Calculated properties

HfGeTi2O8 (P422), at 5 GPa by PBE => a-axis length 4.953 Å, length of lattice vector c 4.840 Å, calculated density 6.640 g/cm³, average nearest-neighbor distance 1.924 Å, shortest center-to-vertex distance in the Hf coordination polyhedron 2.165 Å, longest Hf bond length in the first coordination shell 2.165 Å
Ga4Al2P3As3 (P3m1) by r²SCAN => a-axis length 3.923 Å, length of lattice vector c 19.40 Å, calculated density 4.179 g/cm³, average nearest-neighbor distance 2.398 Å, shortest center-to-vertex distance in the As coordination polyhedron 2.422 Å, longest As bond length in the first coordination shell 2.460 Å
TlInAsBr (Fmmm), +2% biaxial strain in the (100) plane by PBEsol => a-axis length 6.969 Å, lattice parameter b 11.04 Å, length of lattice vector c 11.88 Å, calculated density 6.889 g/cm³, average nearest-neighbor distance 2.856 Å, shortest center-to-vertex distance in the As coordination polyhedron 2.646 Å
wurtzite aluminium phosphide by PBEsol => a-axis length 3.861 Å, length of lattice vector c 6.339 Å, calculated density 2.352 g/cm³, average nearest-neighbor distance 2.366 Å, shortest center-to-vertex distance in the P coordination polyhedron 2.366 Å, longest P bond length in the first coordination shell 2.376 Å; vs experiment: AlP (sphalerite, F-43m): density = 2.36 g/cm³ (X-ray density)
HgZnSnSe2S2 (C2) by PBEsol => a-axis length 7.949 Å, lattice parameter b 10.88 Å, length of lattice vector c 5.669 Å, calculated density 5.713 g/cm³, average nearest-neighbor distance 2.410 Å, angle between the a and c axes of the conventional cell 134.0 °
WMoCo6 (P-6m2), +1% uniaxial strain along [0001] by PBE => a-axis length 5.091 Å, length of lattice vector c 4.128 Å, calculated density 11.35 g/cm³, average nearest-neighbor distance 2.494 Å, shortest center-to-vertex distance in the Mo coordination polyhedron 2.546 Å, longest Mo bond length in the first coordination shell 2.555 Å
TiFeTe (F-43m) by PBEsol => a-axis length 5.809 Å, calculated density 7.837 g/cm³, average nearest-neighbor distance 2.515 Å
Ni3Cu4 (C2/m), +1.5% uniaxial strain along [010] by PBEsol => a-axis length 8.245 Å, lattice parameter b 2.525 Å, length of lattice vector c 7.414 Å, calculated density 9.296 g/cm³, average nearest-neighbor distance 2.463 Å, shortest center-to-vertex distance in the Ni coordination polyhedron 2.439 Å
WMoS4 (P-3m1) by PBE+D3(BJ) => a-axis length 3.152 Å, length of lattice vector c 24.23 Å, calculated density 6.500 g/cm³, average nearest-neighbor distance 2.404 Å, shortest center-to-vertex distance in the W coordination polyhedron 2.407 Å, longest W bond length in the first coordination shell 2.407 Å
CoPtNi (P3m1) by PBEsol => a-axis length 2.617 Å, length of lattice vector c 6.210 Å, calculated density 14.09 g/cm³, average nearest-neighbor distance 2.481 Å, shortest center-to-vertex distance in the Ni coordination polyhedron 2.413 Å, longest Ni bond length in the first coordination shell 2.649 Å
Co3NiSi8 (Cmmm), +3% uniaxial strain along [100] by PBE => a-axis length 7.812 Å, lattice parameter b 10.57 Å, length of lattice vector c 3.795 Å, calculated density 4.876 g/cm³, average nearest-neighbor distance 2.322 Å, shortest center-to-vertex distance in the Co coordination polyhedron 2.317 Å
TiTaSi2 (P-6m2), -1.2% uniaxial strain along [001] by PBEsol => a-axis length 2.886 Å, length of lattice vector c 8.263 Å, calculated density 7.837 g/cm³, average nearest-neighbor distance 2.647 Å, shortest center-to-vertex distance in the Ti coordination polyhedron 2.634 Å, longest Ti bond length in the first coordination shell 2.945 Å
CdHgAsI (R3m), +0.75% biaxial strain in the (11-20) plane by PBE => a-axis length 4.610 Å, length of lattice vector c 23.41 Å, calculated density 5.996 g/cm³, average nearest-neighbor distance 2.716 Å, shortest center-to-vertex distance in the I coordination polyhedron 3.098 Å, longest I bond length in the first coordination shell 3.318 Å
CdSb (Pbca), +0.5% biaxial strain in the (001) plane by PBE => a-axis length 6.634 Å, lattice parameter b 8.456 Å, length of lattice vector c 8.686 Å, calculated density 6.384 g/cm³, average nearest-neighbor distance 2.858 Å, shortest center-to-vertex distance in the Sb coordination polyhedron 2.856 Å; vs experiment: CdSb (Pbca): a = 6.47 Å (300 K, on the paper's own axes); unstrained CdSb (Pbca): density = 6.66 g/cm³
tetragonal trizinc diphosphide, +1.6% biaxial strain in the (001) plane by PBE => a-axis length 8.255 Å, length of lattice vector c 11.25 Å, calculated density 4.471 g/cm³, average nearest-neighbor distance 2.375 Å, shortest center-to-vertex distance in the Zn coordination polyhedron 2.347 Å, longest Zn bond length in the first coordination shell 2.641 Å; vs experiment: unstrained Zn3P2 (tetragonal, P42/nmc): a = 8.09, c = 11.45 Å, density = 4.55 g/cm³ (286 K)
W5Mo2N7 (P-6m2), at 6 GPa by r²SCAN => a-axis length 2.846 Å, length of lattice vector c 20.13 Å, calculated density 14.22 g/cm³, average nearest-neighbor distance 2.163 Å, shortest center-to-vertex distance in the Mo coordination polyhedron 2.223 Å, longest Mo bond length in the first coordination shell 2.232 Å
CdZnSn2O6 (R3) by PBE => a-axis length 5.478 Å, length of lattice vector c 14.70 Å, calculated density 6.665 g/cm³, average nearest-neighbor distance 2.088 Å, shortest center-to-vertex distance in the Cd coordination polyhedron 2.232 Å, longest Cd bond length in the first coordination shell 2.502 Å
GaAlBN3 (Cm), at 16 GPa by r2SCAN+D3(BJ) => a-axis length 10.15 Å, lattice parameter b 2.767 Å, length of lattice vector c 8.394 Å, calculated density 4.828 g/cm³, average nearest-neighbor distance 1.673 Å, shortest center-to-vertex distance in the N coordination polyhedron 1.458 Å
BaCaRe2H18 (P-3m1), +3.6% uniaxial strain along [0001] by PBE => a-axis length 4.995 Å, length of lattice vector c 9.607 Å, calculated density 4.543 g/cm³, average nearest-neighbor distance 1.787 Å, shortest center-to-vertex distance in the H coordination polyhedron 1.672 Å, longest H bond length in the first coordination shell 2.110 Å
tantalum monophosphide (I41md) by PBEsol => a-axis length 3.312 Å, length of lattice vector c 11.28 Å, calculated density 11.38 g/cm³, average nearest-neighbor distance 2.511 Å; vs experiment: a = 3.32, c = 11.34 Å (body-centred tetragonal, non-centrosymmetric, single crystal, 300 K, x-ray diffraction), density = 11.15 g/cm³ (tetragonal)
1T-iron(II) chloride by rev-vdW-DF2 => a-axis length 3.472 Å, length of lattice vector c 5.819 Å, calculated density 3.464 g/cm³, average nearest-neighbor distance 2.449 Å; vs experiment: FeCl2 (lawrencite, R-3m): density = 3.16 g/cm³ (specific gravity)
YMn6NiO12 (C2/m) by PBE+U => a-axis length 10.55 Å, lattice parameter b 7.525 Å, length of lattice vector c 7.329 Å, angle between the a and c axes of the conventional cell 133.8 °
HfZrGeSiO8 (I-4), -1.6% uniaxial strain along [001] by PBEsol => a-axis length 4.806 Å, length of lattice vector c 10.28 Å, calculated density 6.971 g/cm³, average nearest-neighbor distance 1.786 Å, shortest center-to-vertex distance in the Zr coordination polyhedron 2.112 Å, longest Zr bond length in the first coordination shell 2.268 Å
Nd3CoGaSe7 (P63) by PBE => a-axis length 10.21 Å, length of lattice vector c 6.592 Å; vs experiment: a = 10.23 Å (powder XRD)